{"formula": "orthorhombic CdHgSe3Zn", "sg": "No. 25", "case": "using the CdHgZnS3 cell parameters", "xc": "PBEsol0", "calculated lowest direct band-gap energy E_dir [eV]": 1.846}
{"formula": "tetragonal ordered TiPtSi0.5Ge0.5", "sg": "No. 115", "xc": "HSE06", "calculated band-gap energy [eV]": 1.66}
{"formula": "rhombohedral ordered Rb0.5K0.5Se3At", "sg": "No. 146", "xc": "PBE0", "calculated band-gap energy [eV]": 2.87}
{"formula": "tetragonal AuCoOSr2", "sg": "No. 123", "xc": "PBEsol", "atomic volume [Å³/atom]": 19.8}
{"formula": "MoMnFeAl", "sg": "P4mm", "xc": "HSE06", "remark": "doubtful: it includes the strain energy of another functional's geometry", "E_f [eV per atom]": 0.52}
{"formula": "rhombohedral CGaHf2", "sg": "No. 166", "case": "+1.5% uniaxial strain parallel to [11-20]", "xc": "MS-B86bl", "N(E) within ~0.2 eV of EF [states/eV per atom]": 0.277, "mean carrier speed at the Fermi energy [10⁵ m/s]": 6.516}
{"formula": "BaPtTe", "sg": "P-6m2", "xc": "PBEsol", "N(E) within ~0.2 eV of EF [states/eV per atom]": 0.199, "Voigt–Reuss–Hill shear modulus [GPa]": 27.46, "E_VRH [GPa]": 72.25, "single-crystal elastic constant C11 [GPa]": 128.7, "single-crystal elastic constant C12 [GPa]": 82.05, "single-crystal elastic constant C13 [GPa]": 33.28}
{"formula": "Sr2HfPtO6", "sg": "C2/m", "xc": "HSE06", "calculated band-gap energy [eV]": 3.45}
{"formula": "triclinic Br2ClCr", "sg": "No. 1", "xc": "r²SCAN+rVV10", "theoretical density [g/cm³]": 4.075, "mean NN distance [Å]": 2.428, "unit-cell edge length a [Å]": 6.164, "b-axis lattice constant [Å]": 6.223, "lattice parameter c [Å]": 7.020, "mean bond length between the Cr site and its 6 nearest neighbours [Å]": 2.452}
{"formula": "tetragonal FeHgNNi2", "sg": "No. 123", "xc": "r2SCAN", "theoretical density [g/cm³]": 11.03, "mean NN distance [Å]": 2.089, "unit-cell edge length a [Å]": 3.923, "lattice parameter c [Å]": 3.792, "mean bond length between the Hg site and its 12 nearest neighbours [Å]": 2.743}
{"formula": "SiGe", "sg": "Amm2", "case": "+1.5% shear strain between [100] and [001]", "xc": "PBEsol", "remark": "without LO-TO splitting", "highest Γ-point phonon frequency [cm-1]": 471, "measured": "Si0.5Ge0.5 (diamond-type random alloy, Fd-3m): highest zone-centre phonon 490 cm⁻¹ (film, 300 K, Raman scattering)"}
{"formula": "tetragonal Pd4Ti", "sg": "No. 87", "xc": "PBEsol", "N(E) within ~0.4 eV of EF [states/eV per atom]": 0.887}
{"formula": "tetragonal CFe2NiZn", "sg": "No. 123", "xc": "r2SCAN", "N(E) within ~0.4 eV of EF [states/eV per atom]": 0.617, "spin polarization around the Fermi energy [%]": -42.04, "highest zone-center phonon frequency of the computed cell [cm-1]": 721.4, "largest atomic spin magnetic moment [μ_B]": 2.364, "alloy formation enthalpy from the Pm-3m parent compounds Fe3ZnC and Ni3ZnC [meV atom⁻¹]": -5.481}
{"formula": "monoclinic ordered BeZn1.5Cd0.5SeTe2", "sg": "No. 5", "case": "ε = +2% along [100], all other strain components zero", "xc": "r2SCAN", "E_strained − E_unstrained [meV atom⁻¹]": 2.521, "uniaxial normal stress (compression negative) [GPa]": 1.565}
{"formula": "rhombohedral GeIr3La2", "sg": "No. 166", "xc": "PBEsol", "E_f [eV per atom]": -0.73}
{"formula": "monoclinic I6SnSr2", "sg": "No. 12", "xc": "r²SCAN+rVV10", "E_f [eV per atom]": -1.73}
{"formula": "rhombohedral CSbTi6", "sg": "No. 148", "xc": "TM", "E_f [eV per atom]": -0.47}
{"formula": "cubic ordered VCoSi0.25Ge0.75", "sg": "No. 215", "case": "external pressure of 4 GPa", "xc": "HSE06", "atomic volume [Å³/atom]": 13.0}
{"formula": "ZrRuFeSn", "sg": "F-43m", "case": "+0.8% uniaxial strain along [110]", "xc": "MACE-MPA-0 (machine-learned potential)", "E_strained − E_unstrained [meV atom⁻¹]": 0.734, "uniaxial normal stress (compression negative) [GPa]": 1.817}
{"formula": "tetragonal Cl4InK", "sg": "No. 88", "xc": "PET-MAD-S 1.6 (machine-learned potential)", "Voigt–Reuss–Hill shear modulus [GPa]": 6.54, "E_VRH [GPa]": 17.08, "single-crystal elastic constant C11 [GPa]": 25.20, "single-crystal elastic constant C12 [GPa]": 11.78, "single-crystal elastic constant C13 [GPa]": 10.04, "single-crystal elastic constant C33 [GPa]": 19.65}
{"formula": "trigonal ordered Zn0.5Cd0.5Te", "sg": "No. 156", "xc": "HSEsol", "calculated band-gap energy [eV]": 0.24}
{"formula": "HfSi2O6", "sg": "Cm", "xc": "r²SCAN+rVV10", "calculated band-gap energy [eV]": 3.39}
{"formula": "tetragonal AgK2O4Sb", "sg": "No. 82", "case": "-2% biaxial strain parallel to (001)", "xc": "r²SCAN+SOC", "E_strained − E_unstrained [meV atom⁻¹]": 2.914, "average in-plane normal stress (+ tensile, − compressive) [GPa]": -1.128}
{"formula": "rhombohedral Mg2S7Zn5", "sg": "No. 160", "case": "using the Mg2Cd5S7 cell parameters", "xc": "r2SCAN", "calculated lowest direct band-gap energy E_dir [eV]": 2.059}